Calculated properties

At the rev-vdW-DF2 level, Sn₂Pt₂S₇Se [P3m1] shows a V/N of 21.0 Å3/atom.

According to PET-OMat-S (machine-learned potential), Na₂MoO₄ (sodium molybdate) [Cmcm] has a V/N of 15.6 Å3/atom. In the lab, Na2MoO4 (Fd-3m) shows a volume of 13.50 Å³/atom (298 K, diffraction).

According to MACE-MPA-0 (machine-learned potential), WC-type NbN [P-6m2] (-1.6% biaxial strain in the (0001) plane) has a V/N of 10.7 Å3/atom. When unstrained NbN (P-6m2) is measured, the volume is 10.44 Å³/atom (diffraction).

At the DFT (PBE) level, Au₂Al₅ [I4/mmm] (at a pressure of 8 GPa) shows a V/N of 15.6 Å3/atom.

At the DFT (PBEsol) level, MgHgO₁₀ [C2/m] shows a V/N of 11.2 Å3/atom.

At the WC level, Li₃Au [Fm-3m] shows a V/N of 15.0 Å3/atom. Measurements on it find a volume of 15.64 Å³/atom (diffraction).

At the DFT (PBE) level, K₂AuInI₆ [P4/mmm] (at a pressure of 6 GPa) shows a V/N of 35.0 Å3/atom.

According to DFT (PBE), LiSnH3 [P4mm] (remark: doubtful: it relaxed to a cell whose proportions differ from the given one's by over 8%) has a V/N of 21.8 Å3/atom.